| Compound | Symmetry | Case | measured | Method | Remark | Theoretical direct band gap [eV] |
|---|---|---|---|---|---|---|
| ordered ScGa0.5Al0.5O3 | R3 | - | - | HSE06 | - | 6.331 |
| ordered Ta0.5Nb0.5BiO5 | Pm | - | - | HSE06 | - | 1.687 |
| ordered Hf0.25Ti0.75O2 | P-4m2 | - | - | GLLB-SC | - | 4.345 |
| HfSn3S8 | R-3m | +0.5% biaxial strain in the (0001) plane | - | r2SCAN | - | 1.107 |
| LiLuH2F2 | R3m | at 8 GPa | - | rSCAN | - | 4.057 |
| ordered Mg0.75Zn0.25O | Pm-3m | -3% [111] uniaxial strain | - | PBE | - | 3.140 |
| ordered In0.5Al0.5P | P3m1 | - | In0.5Al0.5P (zincblende random alloy, F-43m): smallest direct gap = 2.6 eV (film, low-temperature optical absorption) | HSE06@PBE | - | 1.885 |
| Rb3Cl2Br | P-6m2 | -2.4% [0001] uniaxial strain | - | HSE06@PBE | - | 5.451 |
| ZnPbO2 | P4mm | -1.2% [110] uniaxial strain | - | mBJ | - | 2.928 |
| Cu2O (cuprous oxide) | Pn-3m | - | band gap = 2.2 eV (direct) | r2SCANh | - | 1.562 |
| TaY2AsO8 | Cm | -2% biaxial strain parallel to (100) | - | HSE06 | - | 4.911 |
| ordered Sc0.4In0.2Al0.4N | R-3m | under +4.5% shear between [11-20] and [1-100] | - | PBE | - | 1.514 |
| ordered Hf0.75Zr0.25O2 | Pmm2 | +1% [010] uniaxial strain | - | optB88-vdW | - | 4.567 |
| zincblende cadmium telluride | - | +1.6% [001] uniaxial strain | unstrained CdTe (F-43m): band gap = 1.5 eV (single crystal, 300 K, photoacoustic absorption edge) | r2SCAN | - | 1.129 |
| ordered RuGe0.5Si0.5 | P21 | at 4.5 GPa | RuGe0.5Si0.5 (alloy, P213) at ambient pressure: band gap = 0.2 eV (electrical transport) | PBE0@PBE | doubtful: the step to a band edge, which was taken from another method's bands, may not hold here | 0.895 |
| AuNaC2N2 | R-3 | -1% biaxial strain parallel to (0001) | - | HSE06@PBE | - | 1.928 |
| BaS | P63/mmc | +2.4% uniaxial strain along [1-100], other dimensions held | unstrained BaS (phase not stated): smallest direct gap = 3.94 eV (2 K, at X) | PBE | - | 2.346 |
| Ga2B2N3As | Pmm2 | at 8 GPa | - | PBE | - | 0.957 |
| ordered Sn0.125Si0.375Ge0.5 | P-43m | - | - | PBEsol | - | 0.216 |
| Ge3Si3N8 | Pm | - | - | MS2 | - | 3.730 |
| LiHNb2O6 | R3 | at 1.5 GPa | - | PBE | - | 3.235 |
| CuAgIn2Cl8 | P-4 | using the Sc2AgCuCl8 cell parameters | - | PW91 | - | 1.089 |
| CuInSe2 | P-4m2 | - | CuInSe2 (chalcopyrite, I-42d): band gap = 1.04 eV (single crystal, 300 K, spectroscopic ellipsometry) | mBJ | - | 0.347 |
| wurtzite indium phosphide | P63mc | at 0.5 GPa | InP (P63mc): band gap = 1.42 eV (nanostructure, 300 K, photoluminescence) | PBE | - | 0.548 |
| Al2MgSiO6 | P-6m2 | at 3 GPa | - | HSE03 | - | 2.823 |
| Sc3Si2N3O4 | I-4m2 | - | - | PBEsol | - | 2.318 |
| Pb2ScTaO6 (lead scandium tantalate) | Pmm2 | - | - | PBEsol | - | 2.641 |
| Ge2N2O | Cmc21 | -1.5% [001] uniaxial strain | - | GLLB-SC | - | 4.952 |
| Mg3H4O5 | P-3m1 | +1.6% [1-100] uniaxial strain | - | PBEsol+D3 | - | 3.900 |
| ordered Sn0.25Ge0.5Si0.25O2 | Imm2 | at 4 GPa | - | HSE06@PBE | - | 3.933 |
| BiSbS3 | - | sheet, +2.4% biaxial strain in its plane | - | PBE0@PBE | - | 2.714 |
| rutile tin dioxide | - | - | band gap = 3.6 eV (tetragonal) | WC | - | 1.159 |